Formula, System, Method, Calculated band gap [eV], experiment
body-centered cubic Mo (110), 11.2 Å thin film, optB86b-vdW, 0.00, "bulk Mo (Im-3m): band gap = 0 eV (a metal, no gap)"